Computed values

formula & space group & system & method & remark & result & observed \\
\hline
Nb$_{2}$S$_{5}$ & Pmmn, no. 59 & 2D sheet, 2 layers & r²SCAN+D3(BJ) & - & cleavage energy 0.27 J m-2 & - \\
ordered Sn$_{0.5}$Ge$_{0.5}$ & F$\bar{4}$3m, no. 216 & Li$_{i}^{×}$ center, 32-atom cell, Ge-rich & DFT-r2SCAN & doubtful: it includes the strain energy of another functional's geometry & formation energy -0.23 eV & - \\
ZrSiC2 & R3m & - & DFT-PBE & - & a-axis lattice constant 3.315 Å; c 16.96 Å; calculated density 4.424 g/cm3; average nearest-neighbour interatomic distance 1.984 Å; shortest interatomic distance 1.908 Å & - \\
GeBiSbTe₄ & No. 160 & 2D slab, thickness 1 layer & PET-OMat-S (machine-learned potential) & doubtful: it includes the strain energy of another functional's geometry & formation energy -0.15 eV atom⁻¹ & - \\
TiAl$_{2}$ & Cmmm, no. 65 & (100) slab, 7.8 Å film & DFT-PBE & - & electron work function 3.93 eV & - \\
C54 titanium disilicide & Fddd, no. 70 & - & DFT-PBE & - & V/N 14.2 A^3/atom & volume 14.14 Å³/atom (diffraction) \\
ScTlS2 & P63/mmc & Ca substituting for Tl, 1 in 8 & AM05 & doubtful: it includes the strain energy of another functional's geometry & substitution energy -1.90 eV & - \\
caesium dichloroiodide & R$\bar{3}$m, no. 166 & - & HSE06@PBE & - & calculated E$_{gap}$ 3.21 eV & - \\
ordered CuAl$_{0.5}$In$_{0.5}$W$_{2}$O$_{8}$ & C2, no. 5 & - & PET-MAD-S 1.6 (machine-learned potential) & - & V/N 11.1 A^3/atom & - \\
TaSiAs & P4/nmm, no. 129 & Ta$_{As}^{×}$ center, 24-atom cell & DFT-PBE & - & D(E) averaged from about 0.4 eV below to about 0.4 eV above E$_{F}$ 0.318 states/eV per atom & - \\
silicon dioxide & P1, no. 1 & V$_{Si}^{×}$ center (site 3 of 4), 24-atom cell, Si-rich & MACE-MPA-0 (machine-learned potential) & - & formation energy 14.22 eV & - \\
monoclinic hafnia & P2$_{1}$/c, no. 14 & (010) slab, 10.3 Å film & HSE06@PBE & - & E$_{vac}$ − E$_{CBM}$ 1.54 eV & HfO2 (phase not stated): electron affinity 2.7 eV \\
Pt3TeS3Se2 & Cm & - & PBE+D3(BJ) & doubtful & D(E) averaged from about 0.4 eV below to about 0.4 eV above E$_{F}$ 0.232 states/eV per atom & - \\
PtSeTe & P3m1, no. 156 & (11$\bar{2}$0) slab, 5.9 Å film & DFT-PBE & - & D(E) averaged from about 0.2 eV below to about 0.2 eV above E$_{F}$ 0.328 states/eV per atom & - \\
ordered InSb$_{0.5}$As$_{0.25}$P$_{0.25}$ & P$\bar{4}$2m, no. 111 & P$_{Sb}^{×}$ center, 32-atom cell & DFT-PBE & - & mean outward NN displacement Δr around the defect -0.202 Å; displacement d$_{max}$ of the most displaced host atom 0.203 Å & - \\
Hf$_{3}$S$_{4}$Se$_{2}$ & Cm, no. 8 & - & DFT (LDA) & - & calculated E$_{g}$ (direct) 0.631 eV & - \\
epsilon-gallium(II) selenide & - & 2D sheet, 3 layers & HSE06@PBE & - & E$_{vac}$ − E$_{CBM}$ 3.74 eV & GaSe (phase not stated): electron affinity 3.35 eV \\
L10 NiPt & P4/mmm, no. 123 & (110) slab, 5.8 Å film & DFT-PBE & - & electron work function 5.27 eV & - \\
Fe$_{2}$AsI & - & 2D sheet & HSE03 & doubtful: this k-mesh is coarse for a metal & electron work function 5.33 eV & - \\
GaB$_{2}$As$_{3}$ & P3m1, no. 156 & B$_{As}^{×}$ center (site 5 of 6), 36-atom cell, from the pure elements & DFT-PBEsol & - & formation energy 1.62 eV & - \\
BaSr$_{2}$Sn$_{3}$O$_{9}$ & P$\bar{3}$m1, no. 164 & - & rigid-ion Morse (force field) & - & bulk modulus 155 GPa & - \\
CdZnSeTe & P3m1 & neutral Zn vacancy, 36-atom cell, from the pure elements & DFT-PBEsol & - & formation energy 2.46 eV & - \\
WMo2Si6 & C222 & (001) surface, 13.2 Å film & DFT (LDA) & - & electron work function 4.47 eV & - \\
BiTeCl & P63mc & sheet, 3 layers & PBE+D3(BJ) & doubtful & E$_{vac}$ − E$_{CBM}$ 3.93 eV & - \\